Calculated properties

crystal, space group, system, theory, remark, result, experiment
Si, Cmcm, -, LAK, "doubtful: the k-mesh, or the interpolation on it, may be too coarse", electronic density of states near the Fermi level (within about 0.4 eV) 0.352 states/eV per atom, -
Ni5S8, C2/m, +1% biaxial strain in the (001) plane, PBE, -, electronic density of states near the Fermi level (within about 0.4 eV) 0.583 states/eV per atom; strain energy Es 1.029 meV atom⁻¹; ⟨σ∥⟩ (tension positive) 1.189 GPa, -
RuTiSr2O6, P4/mbm, +2% biaxial strain in the (001) plane, PBEsol, -, electronic density of states near the Fermi level (within about 0.4 eV) 0.299 states/eV per atom; spin polarization near the Fermi level -29.70 %; largest single-site spin moment (m_max) 0.951 μ_B, -
Nb4Ta3N7, I4/mmm, I4/mmm order with 57% unlike pairs, WC, -, electronic density of states near the Fermi level (within about 0.4 eV) 0.449 states/eV per atom, -
PtZrSn3S7, I4mm, on the lattice of Pb3ZrPtS7, r2SCAN, doubtful, electronic density of states near the Fermi level (within about 0.4 eV) 0.234 states/eV per atom, -
Nb8CN7, P-3m1, -, WC, -, electronic density of states near the Fermi level (within about 0.4 eV) 0.273 states/eV per atom, -
ordered Hf0.2Ti0.8S0.6Se1.4, P3m1, +1.2% biaxial strain in the (0001) plane, r²SCAN+D3(BJ), doubtful, electronic density of states near the Fermi level (within about 0.4 eV) 0.181 states/eV per atom, -
NbHf3O8, P-4m2, at 6 GPa, LAK, doubtful, electronic density of states near the Fermi level (within about 0.4 eV) 0.260 states/eV per atom, -
ordered ReS0.25Se0.25Te1.5, P3m1, -, rSCAN, -, electronic density of states near the Fermi level (within about 0.4 eV) 0.517 states/eV per atom; spin polarization near the Fermi level 51.36 %; largest single-site spin moment (m_max) 0.953 μ_B, -
ZrV, Pm-3m, +1.2% uniaxial strain along [001], PBEsol, doubtful, electronic density of states near the Fermi level (within about 0.4 eV) 1.204 states/eV per atom, -
CrLaKO4, Cmmm, Amm2 order with 67% unlike pairs, PBEsol, -, electronic density of states near the Fermi level (within about 0.4 eV) 0.370 states/eV per atom; spin polarization near the Fermi level 97.64 %; largest single-site spin moment (m_max) 2.210 μ_B, -
Fe5B2P, I4/mcm, -, rev-vdW-DF2, -, electronic density of states near the Fermi level (within about 0.4 eV) 0.971 states/eV per atom; spin polarization near the Fermi level -39.98 %; largest single-site spin moment (m_max) 1.718 μ_B, "ordered moment 1.73 μB (tetragonal, for Fe, magnetization)"